Simulation summary

crystal & symmetry & case & functional & remark & result & measured \\
\hline
Al₇GaN₈ & #123 & - & DFT-PBEsol & - & volume 8 A^3/atom & - \\
Al3AsSb2 & P3m1 & -3% biaxial strain in the (11-20) plane & DFT (LDA) & without LO-TO splitting & highest phonon wavenumber at q = 0 (without LO–TO splitting) 380 1/cm & - \\
Li₃SeS₂ & #123 & - & MACE-MPA-0 (machine-learned potential) & without LO-TO splitting & highest phonon wavenumber at q = 0 (without LO–TO splitting) 260 1/cm & - \\
GaInN₂ & #8 & +1% uniaxial strain along [001] & GFN1-xTB (tight binding) & - & volume 15 A^3/atom & - \\
alpha-molybdenum diboride & #191 & - & WC & - & volume 9 A^3/atom & volume = 8.36 Å³/atom (diffraction) \\
Tl₂BC₂ & #139 & - & DFT-PBEsol & - & ΔEf 1.2 eV/atom & - \\
NbTaV₂O₈ & #12 & - & DFT-PBE & - & volume 11 A^3/atom & - \\
V₂Ti₃ZrN₆ & #25 & +1.6% biaxial strain in the (001) plane, other dimensions held & DFT-PBEsol & - & average nearest-neighbor distance 2.097 Å; minimum first-shell distance around N 2.045 Å; longest N–X distance (X = first-shell neighbor) 2.231 Å & - \\